DFT results

Task: estimate the PET-OMat-S (machine-learned potential) result for CuAgCdSiSe2Te2 in C2.
Answer: bulk modulus 47 GPa

Q: What does SevenNet-0 (machine-learned potential) give for Fe2Co7Ni3 in No. 8?
A: The energy of formation is 0.00 eV per atom.

Q: What does PBEsol give for YAg2Si2 in No. 139?
A: The density of states within about 0.2 eV of the Fermi level is 0.208 states/eV per atom, the shear modulus (Hill average) is 57.83 GPa, the Young's modulus (Hill average) is 148.2 GPa, the elastic constant C11 is 171.3 GPa, the elastic constant C12 is 71.83 GPa and the elastic constant C13 is 85.39 GPa.

Task: estimate the LDA result for Fe2Pt3Pd2 in No. 12 (spins up-up-down).
Answer: largest spin moment on one atom 2.898 μB and energy relative to the parallel start 149.3 meV per Fe atom

Q: What does rev-vdW-DF2 give for fluorite-type PbO2?
A: The calculated band gap is 0.00 eV.
As measured, PbO2 (β, P42/mnm) has an optical gap of 1.7 eV.

Q: What does PBEsol give for Ru3Ir2Co5 in No. 156?
A: The energy of formation is 0.09 eV per atom.

Task: estimate the r2SCAN result for MoCr2AlC2 in No. 194.
Answer: transverse speed of sound in a polycrystal 4.313 km/s and elastic Debye temperature 629.3 K

Task: estimate the PBEsol result for Ba4Sb2S in I4/mmm.
Answer: energy of formation -1.25 eV per atom

Task: estimate the HSE06 result for LiScTaCoCu2Al3 in No. 6 (-0.8% biaxial strain in the (001) plane).
Answer: volume 15.0 Å³ per atom

Task: estimate the PBEsol result for LiAgIn2Se4 in No. 82.
Answer: mean electron mass 0.11 electron masses

Q: What does EAM (force field) give for Co6PtPd in No. 123 (+3.6% uniaxial strain along [110])?
A: The volume is 12.2 Å³ per atom.

Q: What does rVV10 give for WMo2Te6 in No. 12 (remark: doubtful: the average over energy may be far from the value at the Fermi level itself, and can even change the other way)?
A: The density of states within about 0.2 eV of the Fermi level is 0.594 states/eV per atom.

Task: estimate the HISS result for Hf4TaN4 in I4/m (remark: without LO-TO splitting).
Answer: top optical phonon 593 cm⁻¹

Task: estimate the rev-vdW-DF2 result for PbAt2 in No. 186.
Answer: mean electron mass 0.20 electron masses

Q: What does LDA give for Y4Si5Ge3 in No. 5 (on the lattice of Y4Sn3Si5)?
A: The density of states within about 0.4 eV of the Fermi level is 0.435 states/eV per atom.

Task: estimate the DD-RSH-CAM result for CoCl3 in No. 12.
Answer: onset of strong absorption (10 per μm) 4.606 eV, reflectance at 589 nm 13.46 %, refractive index at 589 nm 2.159, extinction coefficient at 589 nm 0.000, refractive index at 193 nm 2.199 and extinction coefficient at 193 nm 1.642

Q: What does MACE-MPA-0 (machine-learned potential) give for LiMgIr8Zn2Ga4 in I4/mmm?
A: The elastic constant C44 is 101.8 GPa, the Poisson's ratio (Hill average) is 0.309, the longitudinal speed of sound in a polycrystal is 4.729 km/s, the transverse speed of sound in a polycrystal is 2.488 km/s and the elastic Debye temperature is 344.3 K.

Task: estimate the HSE06 result for NiPdIn2 in No. 25 (-0.5% biaxial strain in the (001) plane).
Answer: calculated band gap 0.00 eV

Q: What does HSE06 give for Fe3Al2Sn in P-3m1?
A: The net moment is 1.05 μB per atom.

Q: What does LDA give for CaMnIrGe2 in I-4m2?
A: The volume is 16.7 Å³ per atom.

Task: estimate the PBEsol result for Co2NiPd in No. 129.
Answer: density of states within about 0.2 eV of the Fermi level 1.101 states/eV per atom, spin polarisation near the Fermi level -67.83 %, largest spin moment on one atom 1.808 μB, orbital moment of the most magnetic element 0.078 μB, shear modulus (Hill average) 104.9 GPa and Young's modulus (Hill average) 272.2 GPa

Q: What does rVV10 give for C10H14N4NiO10 in No. 2 (at 6 GPa)?
A: The volume is 7.7 Å³ per atom.
When C10H14N4NiO10 (P-1) at ambient pressure is measured, the volume is 9.80 Å³/atom (296 K, diffraction).

Task: estimate the PBEsol result for anatase HfO2.
Answer: calculated smallest direct gap 4.645 eV
In the lab, HfO2 (phase not stated) shows a smallest direct gap of 5.9 eV.

Q: What does HSE06+D3(BJ) give for 1T-TaS2 in No. 164?
A: The density of states within about 0.2 eV of the Fermi level is 0.392 states/eV per atom and the mean Fermi velocity is 6.689 10⁵ m/s.